Computed values

HSE12s gives the La5As4Bi(110) surface (space group I4/mmm, #139) (thickness t = 9.3 Å) (remark: doubtful: the k-points may have missed a band edge, or a crossing of bands) a CBM depth below vacuum of 3.78 eV. HSE06 gives Au2Zn2In (space group P4/mbm) a computed VBM–CBM gap of 0.00 eV. r²SCAN gives a neutral Te interstitial in Sr4Te3 (space group R-3m) (28-atom cell) a computed max. energy gap near EF of 1.047 eV and a computed energy of the lowest unoccupied state relative to the highest occupied state of 0.036 eV. OFR2 gives a neutral Ru vacancy (next to 9 Al, 1 Ni and 4 Ru) in Ru2NiAgAl6 (space group Amm2) (30-atom cell, from the pure elements) (remark: doubtful: it includes the strain energy of another functional's geometry) a ΔEf of 1.99 eV. PET-MAD-S 1.6 (machine-learned potential) gives neutral niobium on the germanium site (Nb_Ge) in Nb4AlGeC2 (space group P-6m2, #187) (32 atoms per supercell, pure elements as reference) a ΔEf of 1.79 eV. HSEsol predicts that the (110) surface of YPtPdIn (space group F-43m) (4.7 Å film) has a computed VBM–CBM gap of 0.00 eV. mBEEF predicts that the AuGaTe3(010) surface (space group P-1, #2) (thickness t = 19.2 Å) has a CBM depth below vacuum of 4.78 eV. GGA-PBEsol gives Se substituting for S in rock-salt ScS (space group Fm-3m) (1 in 16) a D(E) averaged from about 0.4 eV below to about 0.4 eV above EF of 0.531 states/eV per atom. r²SCAN predicts that Y5ScAsS5 (space group P1) has a compression modulus of 95 GPa. CAM-B3LYP gives CsK2YI6 (space group R3, #146) a computed max. energy gap near EF of 7.612 eV and a computed energy of the lowest unoccupied state relative to the highest occupied state of 7.612 eV. rev-vdW-DF2 predicts that In3Al3S2Te4 (space group Cm, #8) has a ΔHf of -0.44 eV atom⁻¹. optB88-vdW gives the SrPt4Ga2(001) surface (space group P42/mnm, #136) (thickness t = 8.0 Å) a vacuum work function of 4.02 eV. r²SCAN predicts that the SrCaNi3(11-20) surface (space group P3m1, #156) (thickness t = 8.0 Å) has a mean nearest-neighbour distance of 2.458 angstrom, a film thickness measured between the outermost atomic centers of 6.497 angstrom and a shortest interatomic contact of 2.297 angstrom. r²SCAN predicts that strontium-site yttrium (Y_Sr) in SrV2O5 (space group P21/m, #11) (1 out of 4) (remark: doubtful) has a net spin magnetization integrated over the cell of 0.002 Bohr magnetons and a largest atomic spin magnetic moment of 0.964 Bohr magnetons. r²SCAN gives the Ru2CoNiAl4(100) surface (space group I4/mmm, #139) (thickness t = 10.4 Å) a vacuum work function of 4.84 eV. AM05 predicts that W5Si3 (space group C2/c, #15) has a D(E) averaged from about 0.4 eV below to about 0.4 eV above EF of 0.594 states/eV per atom. AM05 gives the (101) surface of Ta2Ru3Al (space group P4/mmm) (11.8 Å film) a D(E) averaged from about 0.2 eV below to about 0.2 eV above EF of 0.571 states/eV per atom. vdW-DF2 predicts that a neutral Ga-on-B antisite in InGaB2N4 (space group I-42m) (72-atom cell, from the pure elements) (remark: doubtful: it includes the strain energy of another functional's geometry) has a ΔEf of 1.52 eV. SevenNet-l3i5 (machine-learned potential) predicts that AgAu3O6 (space group P1, #1) has a compression modulus of 66 GPa. r²SCAN gives the Ru3Ir2NiAl2(110) surface (space group P4/mmm, #123) (thickness t = 9.6 Å) a vacuum work function of 5.01 eV. r²SCAN-L predicts that NiAs-type AlP (space group P63/mmc, #194) has a D(E) averaged from about 0.4 eV below to about 0.4 eV above EF of 0.173 states/eV per atom. GGA-PBEsol predicts that Ga2GeO5 (space group Cmcm, #63) has a computed VBM–CBM gap of 2.63 eV. GGA-PBEsol predicts that the CaSiN2(110) surface (space group I-42d, #122) (thickness t = 7.4 Å) has a CBM depth below vacuum of 1.84 eV. As measured, TiSb (P63/mmc) has a volume of 22.91 Å³/atom (diffraction). HSE12s predicts that TiSb (space group P213, #198) has a volume of 19.2 Å³ per atom. GGA-PBEsol gives the (11-20) surface of K6AsBi (space group P-6m2) (5.9 Å film) a VBM depth below vacuum of 2.11 eV. r²SCAN predicts that the AgNiO2(100) surface (space group C2/m, #12) (thickness t = 5.2 Å) has a VBM depth below vacuum of 5.33 eV. HSE06 predicts that chlorine-site tellurium (Te_Cl) in a sheet of RuTlOCl4 (1 out of 16) has a D(E) averaged from about 0.4 eV below to about 0.4 eV above EF of 0.216 states/eV per atom. MS1 predicts that LaInF6 (space group Fm-3m, #225) has a computed max. energy gap near EF of 6.761 eV and a computed energy of the lowest unoccupied state relative to the highest occupied state of 6.761 eV. GGA-PBEsol predicts that the (11-20) surface of NiCu3 (space group P-6m2) (5.0 Å film) has a total magnetic moment per atom of 0.10 Bohr magnetons per atom. GGA-PBEsol gives a neutral carbon interstitial (C_i) in CsAgCl3 (space group I4/mmm, #139) (supercell size: 40 atoms) a D(E) averaged from about 0.4 eV below to about 0.4 eV above EF of 0.239 states/eV per atom. r²SCAN+rVV10 gives the LaVNiP2(100) surface (space group I-4m2, #119) (thickness t = 5.7 Å) a vacuum work function of 3.90 eV. r²SCAN predicts that the Sn6AsTe3S2(010) surface (space group C2/m, #12) (thickness t = 12.7 Å) has a γ_surf of 0.16 J/m^2.